Comparing methods with experiment: lattice constant a

B2 LuIr: measured: 3.332 Å (diffraction); 3.33 Å (CsCl type) | calculated: GGA-PBEsol 3.315 Å; GGA-PBE 3.36 Å; DFT-LDA 3.281 Å; HSE06 hybrid DFT 3.343 Å; r2SCAN meta-GGA 3.342 Å
Rb2NbF6 (P-3m1): measured: 6.071 Å (293 K, diffraction) | calculated: r2SCAN meta-GGA 6.166 Å
CdCl2 (R-3m): measured: 3.854 Å (hexagonal); 3.846 Å; 3.86 Å (C19); 3.85 Å (CdCl2 type) | calculated: PBE0 3.882 Å; vdW-DF3-opt2 3.841 Å; r2SCAN+D3 3.84 Å; r2SCAN meta-GGA 3.86 Å; r2SCAN+D4 3.845 Å
rhombohedral CrCl3 (R-3): measured: 5.942 Å (BiI3 type, 225 K); 6 Å (FeCl3 type); 5.947 Å (rhombohedral, powder, 100 K, hexagonal setting, neutron diffraction) | calculated: rev-vdW-DF2 5.948 Å; r2SCAN+rVV10 5.95 Å; rVV10 5.983 Å